Simulation summary

Q: What does DFT (PBEsol) give for IrCo2GeSi2 [Amm2]?
A: The lattice constant a is 2.792 Å, the lattice constant b is 4.077 Å, the lattice constant c is 12.56 Å, the density is 10.20 g/cm³ and the mean distance to the nearest neighbour is 2.431 Å.

Task: estimate the DFT (PBEsol) result for V3Ta3N10 [Amm2, No. 38] (+1% (001) biaxial strain).
Answer: electron effective mass 0.54 electron masses

Experiment gives AuCl3 (P21/c) at ambient pressure a volume of 26.81 Å³/atom (diffraction).
Q: What does PET-MAD-S 1.6+D3(BJ) (machine-learned potential) give for AuCl3 [P21/c] (at 1.5 GPa)?
A: The volume is 23.6 Å³ per atom.

Task: estimate the TASK result for InCaCl3 [R3m, No. 160].
Answer: electron effective mass 0.83 electron masses

Task: estimate the DFT (PBEsol) result for Hf2TiRuO8 [C2/m].
Answer: computed band gap 0.00 eV

Task: estimate the DFT (r2SCAN) result for Ag ((110) in-plane biaxial strain of +1.5%, no out-of-plane cell relaxation).
Answer: mean distance to the nearest neighbour 2.902 Å, shortest distance from Ag to its first shell of neighbours 2.902 Å and longest distance from Ag to its first shell of neighbours 2.946 Å

Q: What does rVV10 give for FeCuSb [P4/nmm, No. 129]?
A: The density of states within about 0.2 eV of the Fermi level is 0.473 states/eV per atom, the spin polarisation near the Fermi level is -6.57 %, the shear modulus (Hill average) is 41.82 GPa, the Young's modulus (Hill average) is 109.4 GPa, the elastic constant C11 is 137.2 GPa and the elastic constant C12 is 83.37 GPa.

Task: estimate the MS1 result for FeYB [P4/nmm, No. 129] (+2% (001) biaxial strain) (remark: doubtful: it relaxed to a cell whose proportions differ from the given one's by over 8%).
Answer: density of states within about 0.2 eV of the Fermi level 0.524 states/eV per atom, spin polarisation near the Fermi level -12.02 %, largest spin moment on one atom 1.620 μB, energy relative to the unstrained cell 9.933 meV/atom and mean in-plane stress, positive in tension 4.899 GPa

Q: What does TASK give for SrCaS4 [P4/nbm]?
A: The electron effective mass is 0.61 electron masses.

Task: estimate the DFT (PBEsol) result for Pd2GeSi [P21] (remark: doubtful: it relaxed to a cell whose proportions differ from the given one's by over 8%).
Answer: density of states within about 0.2 eV of the Fermi level 0.301 states/eV per atom

Task: estimate the hybrid DFT (HSE06) result for HgFe5 [Cmmm, No. 65].
Answer: magnetic moment 2.46 μB per atom

Task: estimate the optB88-vdW result for Re2MoTe6 [C2/m] (at 4 GPa).
Answer: computed band gap 0.00 eV

Task: estimate the r²SCAN+rVV10 result for Hf2SrBaO6 [P4/mmm, No. 123].
Answer: electron effective mass 0.48 electron masses

Q: What does r²SCAN+SOC give for Hf5Cd4Al [P4/mmm]?
A: The volume is 20.3 Å³ per atom.

Task: estimate the SG4 result for Al7P2As3Bi2 [R3m, No. 160] ((0001) in-plane biaxial strain of +1.6%, no out-of-plane cell relaxation).
Answer: density of states within about 0.4 eV of the Fermi level 0.095 states/eV per atom, energy relative to the unstrained cell 5.437 meV/atom and mean in-plane stress, positive in tension 2.239 GPa

Task: estimate the HSE06+D3 result for CdClI [P2_1/m, No. 11] (uniaxially strained by +2.4% along [001]).
Answer: longest distance from Cd to its first shell of neighbours 2.979 Å and mean transverse strain -0.796 %

Task: estimate the DFT (PBEsol) result for Au5FCl4 [I4/mmm, No. 139].
Answer: formation energy 0.08 eV per atom

Q: What does DFT (PBEsol) give for VHfBaSrO6 [F-43m, No. 216] (magnetic moments reversed on every other (001) plane)?
A: The density of states within about 0.4 eV of the Fermi level is 0.362 states/eV per atom, the largest spin moment on one atom is 0.622 μB and the energy relative to the ferromagnetic start is 47.42 meV per V atom.

Task: estimate the WC result for NiAs-type MoN.
Answer: density of states within about 0.2 eV of the Fermi level 0.472 states/eV per atom and mean Fermi velocity 6.897 10⁵ m/s

Q: What does DFT (PBEsol) give for Zr4C2SbS [P-6m2]?
A: The density of states within about 0.2 eV of the Fermi level is 0.329 states/eV per atom, the shear modulus (Hill average) is 88.34 GPa, the Young's modulus (Hill average) is 224.2 GPa, the elastic constant C11 is 247.2 GPa, the elastic constant C12 is 116.7 GPa and the elastic constant C13 is 112.5 GPa.

Task: estimate the SCAN+rVV10 result for Sc2Se2Te [Immm, No. 71] (+0.5% (001) biaxial strain).
Answer: electron effective mass 0.55 electron masses

Measurements on unstrained TiSn2O4 (P42/mbc) find a band gap of 1.5 eV (powder, surface photovoltage spectroscopy).
Task: estimate the PBE0 result for TiSn2O4 [P4_2/mbc, No. 135] (+4.5% (001) biaxial strain).
Answer: computed band gap 2.93 eV

Task: estimate the LDA (VWN) result for NbS [P4/nmm, No. 129].
Answer: computed band gap 0.00 eV

Q: What does DFT (PBEsol) give for CrTa7 [I4/mmm, No. 139]?
A: The lowest optical phonon at the zone centre (negative if imaginary) is 98.41 cm⁻¹.